Calculated properties

formula, space group, case, functional, result, experiment
trigonal ordered CuAl0.5Ga0.5O2, "P312, #149", -, PBE0, calculated VBM–CBM gap 3.74 eV, "CuAl0.5Ga0.5O2 (alloy, R-3m): band gap 2.84 eV (optical absorption)"
orthorhombic Sr4Fe4O11 (strontium iron oxide), "Cmmm, #65", [001] axis strained uniaxially by -2%, r2SCAN, a-axis lattice constant 7.713 Å; lattice parameter b 11.02 Å; cell length c 5.358 Å; volumetric mass density 5.470 g/cm^3; average nearest-neighbor distance ⟨d_NN⟩ 2.036 Å; shortest Sr–neighbor distance in the first coordination shell 2.530 Å, "Sr4Fe4O11 (Cmmm): a = 7.702, b = 10.974, c = 5.473 Å (diffraction, on the paper's own axes)"